Co1 P1 (No. 225) by LDA -> ΔE<sub>f</sub> -0.18 eV/atom; vs measured: Co1 P1 (Pnma): formation enthalpy = -35 kcal/mol (298 K)
ordered AlAs<sub>0.5</sub>Sb<sub>0.5</sub> (No. 21), uniaxial [100] strain of -3% by HSE06@PBE -> calculated energy gap 1.58 eV
4H-SiC (No. 186) by PET-MAD-S 1.6+D3(BJ) (machine-learned potential) -> volume 10.2 Å3/atom; vs measured: SiC (24-layer polytype, R3m): volume = 10.37 Å³/atom (diffraction)
Cs2 I6 Pb1 Sn1 (No. 83), at 6 gigapascals by LDA -> lattice parameter a 7.826 angstrom, c-axis lattice parameter 5.974 angstrom, crystallographic density D<sub>x</sub> 6.141 g/cm^3, mean nearest-neighbour (NN) spacing 3.035 angstrom, shortest I nearest-neighbour distance 2.876 angstrom, first-shell I bond distance (max.) 2.987 angstrom
Al1 Ga2 P3 (No. 156), -1% isotropic strain within the (11-20) plane by GFN1-xTB (tight binding) -> volume 21.8 Å3/atom
Ba1 C2 Cl2 N2 Pb1 S2 (No. 6), uniaxial [010] strain of -2.4% by PBEsol (remark: doubtful) -> hole effective mass (harmonic mean over directions) 0.974 m0
Ba2 Nb1 O6 Ti1 (No. 123) by AM05 -> D(E) averaged from about 0.2 eV below to about 0.2 eV above E<sub>F</sub> 0.198 states/eV per atom
C1 In2 Te1 (No. 160) by PBEsol -> D(E) averaged from about 0.2 eV below to about 0.2 eV above E<sub>F</sub> 0.018 states/eV per atom
Ge6 Nb5 Ti5 (No. 38), uniaxial [100] strain of +3.6% by CHGNet 0.3.0 (machine-learned potential) -> volume 17.3 Å3/atom
Al2 Mg3 Pd3 (No. 25) by PBE -> ΔE<sub>f</sub> -0.48 eV/atom
tetradymite-type Sb<sub>2</sub>SeTe<sub>2</sub>, uniaxial [11-20] strain of +1.5% by PET-MAD-S 1.6+D3(BJ) (machine-learned potential) (remark: without LO-TO splitting) -> highest phonon wavenumber at q = 0 (without LO–TO splitting) 182 cm⁻¹; vs measured: unstrained Sb2SeTe2 (rhombohedral tetradymite-type, R-3m): highest zone-centre phonon = 168 cm⁻¹ (300 K, polarised micro-Raman)
ordered W<sub>0.5</sub>Mo<sub>0.5</sub>Se<sub>2</sub> (No. 187), +0.8% isotropic strain within the (0001) plane by rev-vdW-DF2 -> strain perpendicular to the (0001) plane -0.379 %